[r²SCAN+D3(BJ)] C6H4IN3 [Fdd2]: formation enthalpy = 0.09 eV atom⁻¹
[OFR2] AsPd₂Te [P6̄m2, hexagonal]: formation enthalpy = -0.31 eV atom⁻¹
[RPA@r²SCAN] Cu₄RhTa [F4̄3m, cubic]: formation enthalpy = -0.11 eV atom⁻¹
[GGA-PBEsol] Sr4GeSeCl2 [P2/m]: formation enthalpy = -1.63 eV atom⁻¹
[r²SCAN] Fe₃Se₄ [Fd3̄m, cubic] (remark: not the ground state): formation enthalpy = -0.21 eV atom⁻¹; vs expt.: Fe3Se4 (C2/m): formation enthalpy = -235 kJ/mol, or -0.348 eV per atom (give or take 0.044, at 298 K)
[HSE06] CoPtAl2 [R3] (remark: doubtful: it includes the strain energy of another functional's geometry): formation enthalpy = -0.69 eV atom⁻¹
[MACE-MPA-0 (machine-learned potential)] C₃Ge₃Si₄Sn₂ [Pmm2, orthorhombic]: formation enthalpy = 0.32 eV atom⁻¹
[LAK] O₃PdSr₂ [Immm, orthorhombic] (remark: doubtful: it includes the strain energy of another functional's geometry): formation enthalpy = -2.35 eV atom⁻¹
[AM05] chalcopyrite As₂CdSi [I4̄2d, tetragonal]: formation enthalpy = -0.11 eV atom⁻¹; vs expt.: formation enthalpy = -74.5 kJ/mol
[r²SCAN+rVV10] CuMoP₂Se₆ [C2, monoclinic]: formation enthalpy = -0.22 eV atom⁻¹
[MACE-MPA-0 (machine-learned potential)] NbSe₈Zr₃ [P6̄m2, hexagonal] (remark: doubtful: it includes the strain energy of another functional's geometry): formation enthalpy = -1.12 eV atom⁻¹
[GGA-PBEsol] BaO₄Ru [I4₁/amd, tetragonal]: formation enthalpy = -1.67 eV atom⁻¹
[SevenNet-l3i5 (machine-learned potential)] HfZrTi2Cr2Ru2 [P-4m2]: formation enthalpy = -0.37 eV atom⁻¹
[r²SCAN] Ga₂In [I4/mmm, tetragonal]: formation enthalpy = 0.12 eV atom⁻¹
[SOGGA11] NbTa₂W₈ [C2/m, monoclinic] (remark: doubtful: it includes the strain energy of another functional's geometry): formation enthalpy = -0.07 eV atom⁻¹
[revTPSS] C₄H₆Cl₁₀Sn₄ [P1̄, triclinic] (remark: doubtful: it includes the strain energy of another functional's geometry): formation enthalpy = -0.49 eV atom⁻¹
[mBEEF] C₂RuSc [P4/nmm, tetragonal]: formation enthalpy = -0.14 eV atom⁻¹
[vdW-DF-cx] LaMg₃Sc₂ [P4/mmm, tetragonal] (remark: doubtful: it includes the strain energy of another functional's geometry): formation enthalpy = -0.03 eV atom⁻¹
[WC] Ta₂TiW₄ [C2/m, monoclinic] (remark: doubtful: it includes the strain energy of another functional's geometry): formation enthalpy = -0.06 eV atom⁻¹
[LDA] AuF₅Si₆ [Cmcm, orthorhombic] (remark: doubtful: it relaxed to a cell whose proportions differ from the given one's by over 8%): formation enthalpy = -1.03 eV atom⁻¹
[r²SCAN] GdCuO2 [R-3m]: formation enthalpy = -2.53 eV atom⁻¹
[BEEF-vdW] Ag₃AlGa₂S₅Se [P1, triclinic] (remark: doubtful: it includes the strain energy of another functional's geometry): formation enthalpy = -0.62 eV atom⁻¹
[HSE06] MgSe₆Sn₅ [C2/m, monoclinic]: formation enthalpy = -0.54 eV atom⁻¹
[r²SCAN] N₃V₄ [R3̄m, rhombohedral]: formation enthalpy = -1.12 eV atom⁻¹
[LAK] Mg3ZnTi2Si2O12 [P1]: formation enthalpy = -3.01 eV atom⁻¹
[r²SCAN+D3(BJ)] Hf₄O₄S₃Te [Pmm2, orthorhombic]: formation enthalpy = -2.70 eV atom⁻¹
[r²SCAN+D3(BJ)] As₂Br₂SeTe [Cm, monoclinic] (remark: doubtful: it includes the strain energy of another functional's geometry): formation enthalpy = -0.21 eV atom⁻¹
[r²SCAN] Ga4PBi3 [R3m]: formation enthalpy = -0.05 eV atom⁻¹
[WC] AlAs₃Ga₃Sb [P3m1, trigonal] (remark: doubtful: it includes the strain energy of another functional's geometry): formation enthalpy = -0.27 eV atom⁻¹
[TPSS] S₃Se₃SnTiZr [R3, rhombohedral] (remark: doubtful: it includes the strain energy of another functional's geometry): formation enthalpy = -1.00 eV atom⁻¹
[SevenNet-l3i5 (machine-learned potential)] O₅Zr [Cmcm, orthorhombic] (remark: doubtful: it includes the strain energy of another functional's geometry): formation enthalpy = -0.99 eV atom⁻¹
[SevenNet-0 (machine-learned potential)] O₁₂Si₂Y₅ [C2/m, monoclinic]: formation enthalpy = -3.22 eV atom⁻¹